Computed values

Within GGA-PBEsol, manganese(II) chloride (MnCl$_{2}$) (C2/m, No. 12) (+2.25% shear, axes [100] and [010]) is found to have a largest spin moment on one atom of 4.300 μB.
Within PBE+U, ferrous sulfate (FeSO$_{4}$) (Pnma, No. 62) is found to have a largest spin moment on one atom of 3.770 μB. As measured, FeSO4 (CrVO4 type, Cmcm) has an ordered moment of 4.1 μB (for Fe).
MnBiS$_{2}$Cl (C2/m, No. 12) (+1% (001) biaxial strain) was studied in GGA-PBEsol, where its largest spin moment on one atom equals 4.255 μB, its energy relative to the unstrained cell equals 0.990 meV/atom and its mean in-plane stress, positive in tension equals 0.902 GPa.
Within GGA-PBE, Ba$_{7}$V$_{2}$Al$_{11}$ (P$\bar{3}$m1, No. 164) is found to have a largest spin moment on one atom of 2.500 μB.
AgCrHfS$_{4}$ (P2/m, No. 10) was studied in HSE03, where its largest spin moment on one atom equals 3.049 μB.
MnHfO$_{3}$ (R3c, No. 161) (+0.75% (0001) biaxial strain) was studied in PBEsol+U, where its largest spin moment on one atom equals 4.581 μB.
Within GGA-PBE, Mn$_{2}$Ag$_{3}$Ni$_{3}$ (P$\bar{4}$m2, No. 115) is found to have a largest spin moment on one atom of 3.898 μB.
Sr$_{4}$V$_{2}$CO$_{9}$ (Imm2, No. 44) was studied in r²SCAN, where its largest spin moment on one atom equals 1.860 μB.
Within PBE+U, Hg$_{2}$CoNb$_{2}$O$_{8}$ (C2/c, No. 15) is found to have a largest spin moment on one atom of 2.750 μB.
Sr4RuMnO8 (Cmmm) was studied in r²SCAN, where its largest spin moment on one atom equals 3.640 μB.
Within GGA-PBE, Sc$_{3}$Ni$_{20}$B$_{6}$ (Fm$\bar{3}$m, No. 225) is found to have a largest spin moment on one atom of 0.000 μB.
Ca2IrCrO6 (P-1) was studied in PBE+U, where its largest spin moment on one atom equals 2.900 μB.
Within PBE+U, rhodochrosite (MnCO3) (R-3c) (+1% uniaxial strain along [11-20], other dimensions held) is found to have a largest spin moment on one atom of 4.672 μB. Experiment gives unstrained MnCO3 (calcite, R-3c) an ordered moment of 5 μB (for Mn).
Cs$_{2}$MnFeS$_{4}$ (Imm2, No. 44) ((001) plane strained biaxially by -3%, remaining dimensions unchanged) was studied in optB88-vdW (remark: not the ground state), where its largest spin moment on one atom equals 2.172 μB.
Within HSE, Tl$_{2}$OsCl$_{3}$Br$_{3}$ (Fmm2, No. 42) is found to have a largest spin moment on one atom of 1.573 μB.
Within PBE+U, Ba$_{3}$EuF$_{8}$ (P4mm, No. 99) is found to have a largest spin moment on one atom of 6.740 μB.
HgFeAl4Se8 (F-43m) was studied in DFT-LDA, where its largest spin moment on one atom equals 3.138 μB.
Within GGA-PBEsol, CaMnBi2 (I-4m2) is found to have a largest spin moment on one atom of 3.634 μB. When CaMnBi2 (P4/nmm) is measured, the ordered moment is 3.68 μB (single crystal, for Mn, 50 K, single-crystal neutron diffraction).
Hf$_{6}$Co$_{16}$Ge$_{7}$ (Fm$\bar{3}$m, No. 225) was studied in GGA-PBE, where its largest spin moment on one atom equals 0.000 μB.
alpha-iron(III) fluoride was studied in PBEsol+U, where its largest spin moment on one atom equals 4.320 μB. As measured, it has an ordered moment of 4.45 μB (rhombohedral, for Fe, neutron diffraction).
Ti$_{2}$MnNb$_{6}$O$_{21}$ (Cm, No. 8) was studied in PBE+U, where its largest spin moment on one atom equals 3.080 μB.
Within r²SCAN, Mn$_{6}$SbCoO$_{12}$ (P1, No. 1) is found to have a largest spin moment on one atom of 3.880 μB.
Within PW91, SrLaCoO$_{4}$ (Cmcm, No. 63) (remark: doubtful) is found to have a largest spin moment on one atom of 1.481 μB.
Li$_{4}$MgCr$_{3}$O$_{8}$ (R$\bar{3}$m, No. 166) was studied in r²SCAN, where its largest spin moment on one atom equals 2.640 μB.
NiGaBO$_{4}$ (Pnma, No. 62) was studied in r²SCAN, where its largest spin moment on one atom equals 1.690 μB.
Within r²SCAN, CaCu$_{3}$Mn$_{4}$O$_{12}$ (Im$\bar{3}$, No. 204) is found to have a largest spin moment on one atom of 3.330 μB.
ScCrSi (Amm2, No. 38) was studied in GGA-PBE, where its largest spin moment on one atom equals 2.590 μB.
FeAlO3 (R32) (at 4 GPa) was studied in GGA-PBEsol, where its largest spin moment on one atom equals 3.332 μB.
Within HSE, VPtS$_{4}$ (P2/m, No. 10) (pressurized to 1 GPa) is found to have a largest spin moment on one atom of 1.149 μB.
CuFeC$_{2}$O$_{6}$ (R$\bar{3}$, No. 148) was studied in AM05+U, where its largest spin moment on one atom equals 4.187 μB.
La$_{2}$FeAlO$_{6}$ (P4/mmm, No. 123) (pressurized to 3 GPa) was studied in RPBE (remark: doubtful), where its largest spin moment on one atom equals 2.396 μB.
Pb2MnS3 (C2/m) (-0.8% biaxial strain in the (100) plane) was studied in GGA-PBEsol, where its largest spin moment on one atom equals 4.146 μB, its energy relative to the unstrained cell equals 0.811 meV/atom and its mean in-plane stress, positive in tension equals -0.724 GPa.